## CuAlO2 (space group I4mm), at 8 GPa
PBE+D3(BJ) results
calculated electronic band gap: 0.00 eV

## HfZr (space group P-6m2)
DFT-LDA results
calculated electronic band gap: 0.00 eV

## half-Heusler NbFeSb
DFT (PBE) results
calculated electronic band gap: 0.53 eV
experimental value: band gap 0.51 eV (at an unstated temperature, from high-temperature transport measurements)

## Na3ScCl6 (space group P21/c), -2.4% biaxial strain in the (001) plane
DFT (PBE) results
calculated electronic band gap: 4.03 eV

## orthorhombic Na4Mg2SeS3 (space group #42), uniaxial [010] strain of +4.5%
PBE0@PBE results
calculated electronic band gap: 4.16 eV

## rhombohedral ZnZrO3 (space group #161), in the unit cell of ZnTiO3
DFT (PBE) results
calculated electronic band gap: 4.22 eV

## Ga3Al2P5 (space group I-4m2)
LAK results
calculated electronic band gap: 2.27 eV

## ZnIn2Te4, two-dimensional crystal
DFT (r2SCAN) results
calculated electronic band gap: 0.00 eV

## YScSi2O7 (space group C2), +1.8% shear strain between [010] and [100]
DFT-LDA results
calculated electronic band gap: 4.78 eV

## SnSi5 (space group P21/m), +2% biaxial strain in the (001) plane
DFT (PBEsol) results
calculated electronic band gap: 0.22 eV

## trigonal Ir2Ag3Cu11 (space group #156)
DFT-LDA results
calculated electronic band gap: 0.00 eV

## GaAl7P8 (space group R3m), -1% biaxial strain in the (11-20) plane
DFT-LDA results
calculated electronic band gap: 1.30 eV

## ZrTi2VSi4 (space group Pmmm)
DFT-LDA results
calculated electronic band gap: 0.00 eV

## orthorhombic CoNi3O4 (space group #65)
DFT (PBE) results
calculated electronic band gap: 0.00 eV

## hexagonal YRuB (space group #189)
DFT (r2SCAN) results
calculated electronic band gap: 0.00 eV

## monoclinic NiTi (space group #11)
DFT (r2SCAN) results
calculated electronic band gap: 0.00 eV
experimental value: band gap 0 eV (martensite, metallic, no gap)

## orthorhombic Ta2W (space group #69), uniaxial [100] strain of +0.75%
DFT (PBEsol) results
calculated electronic band gap: 0.00 eV

## hexagonal LiCu3In2 (space group #194)
DFT (r2SCAN) results
calculated electronic band gap: 0.00 eV

## IrCoGeSi (space group P21), -0.75% uniaxial strain along [100]
DFT (PBE) results
calculated electronic band gap: 0.00 eV

## TiVO4, sheet, -0.75% uniaxial strain in its plane, at right angles to a shortest lattice vector
DFT (PBE) results
calculated electronic band gap: 0.00 eV

## monoclinic Ru2GeSi (space group #4), at 1.5 gigapascals
PBE0@PBE results
remark: doubtful: the k-points may have missed a band edge, or a crossing of bands
calculated electronic band gap: 0.91 eV
experimental value: RuSi0.5Ge0.5 (alloy, P213) at ambient pressure: band gap 0.2 eV (electrical transport)

## 1T-HfSe2 (space group #164)
hybrid DFT (HSE06) results
calculated electronic band gap: 0.91 eV
experimental value: band gap 1.1 eV

## CdSnI4, two-dimensional crystal, in the unit cell of PbSnI4
hybrid DFT (HSE06) results
calculated electronic band gap: 2.79 eV

## BeBrCl (space group Pbam), -3% uniaxial strain along [001], other dimensions held
DFT-LDA results
calculated electronic band gap: 5.43 eV

## NaAlSi (space group P4/nmm), +0.75% uniaxial strain along [001]
DFT-LDA results
calculated electronic band gap: 0.00 eV
experimental value: unstrained NaAlSi (P4/nmm): band gap 0 eV (a metal, no gap)

## orthorhombic ZrTaGe2 (space group #25), at 5 gigapascals
DFT (PBEsol) results
calculated electronic band gap: 0.00 eV

## tetragonal LaYAl2O6 (space group #121), uniaxial [001] strain of -3%
optB86b-vdW results
calculated electronic band gap: 3.90 eV

## hexagonal Ni2Ge (space group #194), in the unit cell of Ni2In
DFT (PBE) results
calculated electronic band gap: 0.00 eV

## tetragonal CdZnTe2 (space group #115)
DFT (r2SCAN) results
calculated electronic band gap: 1.38 eV

## tetragonal Ca2NbSnO6 (space group #123), in the unit cell of Pb2NbSnO6
DFT (PBEsol) results
calculated electronic band gap: 0.00 eV

## tetragonal MgSnO3 (space group #140)
HSE06@PBE results
calculated electronic band gap: 2.92 eV
experimental value: MgSnO3 (phase not stated): optical gap 3.38 eV (film, direct allowed, spray-deposited from 1:1 Mg:Sn solution, annealed at 500 C, Tauc plot)

## monoclinic Ti5C2N3 (space group #12), +1.5% biaxial strain parallel to (001)
LAK results
calculated electronic band gap: 0.00 eV